DFT results

Within PBE+D3(BJ), a sheet of MoSSe in P-3m1 (4 layers) is found to have a cleavage energy of 0.59 J/m².

Within PBE, PbSiC₂ in P3m1 is found to have a bulk modulus of 134 GPa.

The (010) facet of Pb₄SnSe₅ in R3̄m (8.6 Å slab) was studied in PBEsol, where its electron affinity equals 3.75 eV.

Within PBEsol, a S-for-O substitution (S_O) (next to 1 Hf, 1 Ti and 1 Zr) in Hf₂ZrTiO₈ in C222 (site fraction 1/32) is found to have a lattice constant a of 5.571 Å, a lattice constant b of 10.41 Å, a lattice constant c of 5.579 Å, a mean distance from the doped site to its 3 nearest neighbours of 2.420 Å and a change in volume per atom of 1.126 %.

An As-for-Sn substitution (As_Sn) (site 2 of 7) in Ge₅Sn₇ in Cm (doped with 14.3% arsenic) was studied in PBE, where its density of states within about 0.4 eV of the Fermi level equals 0.255 states/eV per atom.

When WO3 (P21/c) is measured, the band gap is 2.7 eV (indirect). Within r2SCAN, WO3 in P-421m is found to have a calculated widest gap near the Fermi level of 1.645 eV and a calculated gap between filled and empty levels of 1.645 eV.

Co2PdNi in R-3m was studied in PBEsol, where its volume equals 11.6 Å³ per atom.

WMoSe₂Te₂ in Pm was studied in PBEsol, where its calculated smallest direct gap equals 1.124 eV.

Within PBE, a neutral missing F atom (V_F) in CaF₂ in I4/mmm (+1.5% biaxial strain in the (001) plane, 24-atom supercell) is found to have a net spin moment of the cell of 1 μB and a largest spin moment on one atom of 0.200 μB.

The (010) facet of Pt₂S₂SeTe in Cm (7.5 Å slab) was studied in LDA, where its mean distance to the nearest neighbour equals 2.379 Å, its distance between the film's outermost nuclei equals 5.813 Å and its shortest distance between two atoms equals 2.249 Å.

Experimentally, Rh (phase not stated) has a work function of 4.8 eV (polycrystal, from Richardson plot, thermionic emission). The (10-11) surface of hcp Rh in P63/mmc (6.2 Å film) was studied in optB88-vdW, where its work function equals 5.35 eV.

A nanosheet of TaNbSe₂S₂I₄ was studied in PBE0@PBE, where its ionization potential equals 5.78 eV.

Sc₂Au₂SnGe in P4̄m2 was studied in r2SCAN, where its density equals 8.744 g/cm³, its mean distance to the nearest neighbour equals 2.740 Å, its mean distance from Sn to its 4 nearest neighbours equals 2.786 Å and its mean distance from Ge to its 4 nearest neighbours equals 2.717 Å.

The (110) facet of ordered Sc₀.₆In₀.₄N in I4/mmm (9.1 Å slab) was studied in LDA, where its ionization potential equals 4.52 eV.

The (111) facet of Cs₂SnI₆ in Fm3̄m (6.7 Å slab) was studied in PET-OMAD-S (machine-learned potential), where its surface energy equals 0.04 J/m².

Measurements on Au (P63/mmc) find a volume of 17.77 Å³/atom (diffraction). hcp Au in P6₃/mmc was studied in EAM (force field), where its volume equals 16.8 Å³ per atom.